Calculated properties

GePb2 in I-4m2, #119, neutral Pb vacancy (next to 4 Ge), simulation box of 30 atoms by DFT (PBEsol) -> density of states within about 0.4 eV of the Fermi level 0.442 states/eV per atom
Pt3Cu in Pmmm by MEAM (force field) -> volume 14.4 Å³ per atom
ZrSi2N4 in P21/m by GFN1-xTB (tight binding) -> volume 12.8 Å³ per atom
spinel zirconium(IV) nitride, Al replacing Zr (4-fold site), 16.7% Al doping by DFT (PBE) -> calculated gap between filled and empty levels 0.000 eV
rocksalt magnesium sulfide(001) surface, 10.4 Å thick film by SCAN -> ionization potential 5.85 eV
ZrTiGe2(010) surface in Amm2, #38, 5.8 Å thick film by DFT (PBEsol) -> work function 3.86 eV
PtZnSn2 in P-3m1, #164, Pd replacing Pt, substitution level 1/9 by DFT (PBE) -> lattice constant a 4.395 Å, lattice constant c 5.225 Å, mean distance from the doped site to its 8 nearest neighbours 2.739 Å, change in volume per atom -0.082 %
In2Al8P5As5 in Cm by DFT (PBE) -> energy of formation -0.48 eV per atom
La2Sn in P6_3/mmc, #194 by DFT (PBE) -> volume 32.3 Å³ per atom
hcp Rh in P63/mmc, (10-11) surface, 10.3 Å film by RPBE (remark: doubtful: it includes the strain energy of another functional's geometry) -> surface energy 1.80 J/m²
K4ZnP2 in R-3m, #166 by PET-OMat-S (machine-learned potential) -> volume 35.0 Å³ per atom [experiment: volume = 34.53 Å³/atom (diffraction)]
stishovite (SiO2) in P42/mnm, (100) surface, 4.2 Å film by HSE06@PBE -> calculated smallest direct gap 6.516 eV [experiment: bulk SiO2 (P42/mnm): optical gap = 8.75 eV (single crystal, 290 K, optical absorption threshold)]